At the MACE-MPA-0+D3(BJ) (machine-learned potential) level, Ga$_{2}$In$_{2}$Se$_{3}$Te [No. 156] shows a bulk modulus of 28 GPa.

According to PBE, Ta [No. 229] has a volume of 18.3 A^3/atom. In the lab, it shows a volume of 18.06 Å³/atom (diffraction).

At the EAM (force field) level, TaW$_{7}$ [No. 12] (under biaxial strain of -2.25% in the (001) plane, other dimensions fixed) shows a strain energy E$_{s}$ of 37.14 meV/atom and an avg. in-plane stress (+ = tension) of -17.40 GPa.

At the PBEsol level, theta-Al$_{2}$O$_{3}$ (under 2.5 GPa pressure) shows a calculated smallest direct gap of 4.860 eV. Experiment gives Al2O3 (sapphire, R-3c) at ambient pressure a band gap of 9.0 eV (300 K).